crystal & symmetry & case & method & remark & result & lab value \\
\hline
C$_{6}$H$_{4}$S$_{4}$ & P2$_{1}$/c, No. 14 & at 3 GPa & HSE06+D3(BJ) & - & cell volume per atom 11.6 Å³ per atom & C6H4S4 (P21/c) at ambient pressure: volume 13.96 Å³/atom (150 K, diffraction) \\
Y2PN2 & I4/mmm & on the lattice of U2PN2 & DFT-PBEsol & - & N(E) within ~0.2 eV of E$_{F}$ 0.969 states/eV per atom; c$_{11}$ -5.00 GPa; c$_{12}$ 131.6 GPa; c$_{13}$ 178.1 GPa; c$_{33}$ 81.91 GPa; c$_{44}$ 21.16 GPa & - \\
BeCd$_{3}$TeS$_{3}$ & Amm2, No. 38 & on the lattice of BeHg3TeS3 & DFT-PBEsol & - & median of the optical transition energies 5.125 eV & - \\
HfZr$_{2}$Ni$_{4}$Ge$_{4}$ & Immm, No. 71 & +0.5% uniaxial strain along [100] & DFT-HSE06 & - & calculated E$_{gap}$ 0.00 eV & - \\
Ta$_{3}$W$_{13}$ & Amm2, No. 38 & at 2.5 GPa & DFT-r2SCAN & - & lattice parameter a 6.366 angstrom; b-axis lattice constant 9.008 angstrom; unit cell dimension c 9.015 angstrom; mass per unit volume 18.84 g/cm3; mean nearest-neighbour distance 2.743 angstrom; shortest Ta–neighbor distance in the first coordination shell 2.753 angstrom & - \\
SrMnAs & P4/nmm, No. 129 & at 4.5 GPa & HSEsol & doubtful: it relaxed to a cell whose proportions differ from the given one's by over 8% & polycrystalline transverse sound velocity 2.780 km/s; θ$_{D}$ from the mean sound velocity 328.9 K & - \\
CuAg$_{2}$Se & C2/m, No. 12 & - & MACE-MPA-0 (machine-learned potential) & - & cell volume per atom 18.5 Å³ per atom & - \\
Li3NbS2Se2 & Cmm2 & - & DFT-HSE06 & - & lattice parameter a 8.501 angstrom; b-axis lattice constant 8.985 angstrom; unit cell dimension c 6.179 angstrom; mass per unit volume 2.363 g/cm3; mean nearest-neighbour distance 2.387 angstrom; shortest Nb–neighbor distance in the first coordination shell 2.258 angstrom & - \\
cubic perovskite SmNiO$_{3}$ & - & started as P4/mmm & rVV10+U+SOC & - & magnetization M 1.19 μB/atom & - \\
RuNi$_{2}$Al$_{3}$ & P-3m1, No. 164 & - & DFT-r2SCAN & - & formation energy per atom -0.69 eV per atom & - \\
Cu2CdGeTe4 & I-4 & -4.5% biaxial strain in the (001) plane, other dimensions held & HSEsol & - & calculated E$_{gap}$ 0.43 eV & - \\
V$_{4}$N & Pm-3m, No. 221 & on the lattice of Mn4N & SevenNet-0 (machine-learned potential) & - & bulk modulus B$_{0}$ 531 GPa & - \\
Nb$_{4}$Al$_{3}$ & I4/mmm, No. 139 & - & mTASK & - & N(E) within ~0.2 eV of E$_{F}$ 0.783 states/eV per atom & - \\
K$_{2}$Sn$_{4}$SeS$_{7}$ & P1, No. 1 & - & revPBE0 & - & calculated E$_{gap}$ 3.31 eV & - \\
MoNi$_{7}$ & P-6m2, No. 187 & - & SevenNet-l3i5 (machine-learned potential) & - & bulk modulus B$_{0}$ 223 GPa & - \\
Ni$_{3}$P & I-4, No. 82 & -1.2% uniaxial strain along [001] & DFT-r2SCAN & - & cell volume per atom 10.6 Å³ per atom & unstrained Ni3P (I-4): volume 10.98 Å³/atom (diffraction) \\
Ag$_{6}$GeSO$_{8}$ & I4$_{1}$/amd, No. 141 & -1% biaxial strain in the (001) plane & DFT-PBEsol & - & energy difference ΔE with respect to the unstrained lattice 0.888 meV atom⁻¹; mean biaxial stress (tension positive) -0.895 GPa & - \\
Si4CGe3 & P3m1 & - & DFT-PBEsol & - & bulk modulus B$_{0}$ 90 GPa & - \\
CuSb & P2$_{1}$/m, No. 11 & at 4 GPa & DFT-HSE06 & - & calculated E$_{gap}$ 0.00 eV & - \\
Ga$_{4}$P$_{3}$N & Pm-3m, No. 221 & - & LAK & - & formation energy per atom 0.27 eV per atom & - \\
B$_{2}$PN & Amm2, No. 38 & - & DFT-HSE06 & - & calculated E$_{gap}$ 0.97 eV & - \\
BiTlF$_{6}$ & R-3, No. 148 & - & revTPSS & doubtful: it includes the strain energy of another functional's geometry & formation energy per atom -2.06 eV per atom & - \\
Ti$_{2}$NbVO$_{8}$ & Pmmm, No. 47 & - & DFT-r2SCAN & - & formation energy per atom -3.05 eV per atom & - \\
La$_{3}$CoAlS$_{7}$ & P6$_{3}$, No. 173 & spins ferromagnetic & B1WC & - & calculated E$_{gap}$ 1.66 eV & - \\